Calculated properties

Within PET-OMat-S (machine-learned potential), Na3InCl6 [R3] (at 3 GPa) is found to have a mean atomic volume of 23.5 Å³/atom.

strontium scandium sulfide (SrScS2) [R-3m] was studied in DFT-PBEsol, where its mean atomic volume equals 21.0 Å³/atom.

calcium orthostannate (Ca2SnO4) [Pbam] was studied in DFT-r2SCAN, where its mean atomic volume equals 13.1 Å³/atom. When it is measured, the volume is 13.02 Å³/atom (diffraction).

Co2Ga3 [P-3m1] (+1% uniaxial strain along [0001]) was studied in DFT-r2SCAN, where its mean atomic volume equals 13.4 Å³/atom.

Within CAM-B3LYP, CdZn5SSe5 [P3m1] is found to have a mean atomic volume of 23.5 Å³/atom.

rutile tantalum dioxide [P4_2/mnm] was studied in SevenNet-l3i5 (machine-learned potential), where its mean atomic volume equals 12.0 Å³/atom. Experimentally, TaO2 (I41/a) has a volume of 11.31 Å³/atom (diffraction).

C7H7ClO4 [P-1] (at 2 GPa) was studied in r2SCAN+D3(BJ), where its mean atomic volume equals 9.0 Å³/atom. As measured, C7H7ClO4 (P-1) at ambient pressure has a volume of 10.36 Å³/atom (120 K, diffraction).

InAl3PAs3 [Pmm2] (-0.8% axial strain in the [001] direction) was studied in GFN1-xTB (tight binding), where its mean atomic volume equals 22.8 Å³/atom.

BaLaFeSnO6 [Pc] (ferromagnetic (001) planes stacked antiferromagnetically) was studied in DFT-PBEsol, where its mean atomic volume equals 13.1 Å³/atom.

Within DFT-PBEsol, intermetallic Fe2Co3Pt [P-3m1] (-1.2% axial strain in the [0001] direction) is found to have a mean atomic volume of 11.5 Å³/atom.

Y2AsTe [R-3m] was studied in DFT-HSE06, where its mean atomic volume equals 26.7 Å³/atom.

La2Pt4InPb3 [P-4m2] was studied in MS2, where its mean atomic volume equals 23.3 Å³/atom.

Within SevenNet-l3i5 (machine-learned potential), In4CO4 [Cmc2_1] is found to have a mean atomic volume of 19.1 Å³/atom.

cubic perovskite strontium metasilicate was studied in PET-OMAD-S (machine-learned potential), where its mean atomic volume equals 9.7 Å³/atom. Measurements on SrSiO3 (C2/c) find a volume of 14.92 Å³/atom (293 K, diffraction).

cadmium tin oxide (CdSnO2) [Pmn2_1] (-0.75% axial strain in the [010] direction) was studied in rev-vdW-DF2, where its mean atomic volume equals 15.7 Å³/atom.

intermetallic Mn2Ni4PtPd [Pmmm] was studied in DFT-r2SCAN, where its mean atomic volume equals 12.5 Å³/atom.

Within DFT-r2SCAN, CdHg3ZnTe5 [R3m] is found to have a mean atomic volume of 34.1 Å³/atom.

Within DFT-r2SCAN, barium sulfide (BaS) [Pm-3m] (1.5 GPa) is found to have a mean atomic volume of 27.4 Å³/atom. Experimentally, BaS (Fm-3m) at ambient pressure has a volume of 32.58 Å³/atom (diffraction).

Within DFT (LDA), A15 Mo3Ge (1.5 GPa) is found to have a mean atomic volume of 14.5 Å³/atom.

silver lanthanum gallium oxide (Ag3LaGa2O6) [C2/m] (-2% axial strain in the [100] direction) was studied in PET-OMat-S (machine-learned potential), where its mean atomic volume equals 14.4 Å³/atom.

Within SevenNet-l3i5+D3(BJ) (machine-learned potential), indium aluminum phosphide (In2Al3P5) [R3m] (-0.75% biaxial strain parallel to (10-10)) is found to have a mean atomic volume of 21.9 Å³/atom.

cubic germanium telluride (2 GPa) was studied in HSEsol (remark: doubtful: the result may have an error that comes from the set-up or the analysis), where its mean atomic volume equals 25.3 Å³/atom. In the lab, GeTe (Fm-3m) at ambient pressure shows a volume of 26.81 Å³/atom (diffraction).

CuBSSe [Cc] was studied in DFT-HSE06, where its mean atomic volume equals 15.5 Å³/atom.

Within DFT-PBEsol, TaPbSe2 [P63/mmc] is found to have a mean atomic volume of 23.7 Å³/atom. Experimentally, TaPbSe2 (P-6m2) has a volume of 23.96 Å³/atom (diffraction).